DFT results

| crystal | symmetry | case | method | remark | result | measured |
|---|---|---|---|---|---|---|
| hcp Sc | P63/mmc | - | r2SCAN | - | bulk resistivity × MFP, c direction 5.097 10⁻¹⁶ Ω m² | - |
| rhombohedral Pt3NiCa2 | R-3m | - | r²SCAN+SOC | - | electronic density of states near the Fermi level (within about 0.2 eV) 0.729 states/eV per atom | - |
| In2Al4AsP3Sb2 | C2 | - | optB88-vdW | doubtful: it includes the strain energy of another functional's geometry | ΔH_mix relative to InAl2P2Sb (Imm2) and InAl2As2Sb (Imm2) -0.019 meV/atom | - |
| B1-MoN | Fm-3m | - | vdW-DF-cx | - | calculated band gap 0.0 eV | band gap 0 eV (B1, a metal, no gap) |
| trigonal Ga2Fe2Ge | P-3m1 | - | PBEsol | not the ground state | V/N 14 Å³ per atom | - |
| rhombohedral NiTe | R3m | on the lattice of PdTe | PBEsol | without LO-TO splitting | ω_max(Γ) 176 1/cm | - |
| orthorhombic Pd8Nb3Ti | Immm | - | WC | - | calculated band gap 0.0 eV | - |
| w-BN | - | - | mBJ | - | calculated Eg^dir 9.652 eV | BN (hexagonal (h-BN), P63/mmc): smallest direct gap 6.45 eV (film, doped, 300 K, photocurrent excitation spectroscopy) |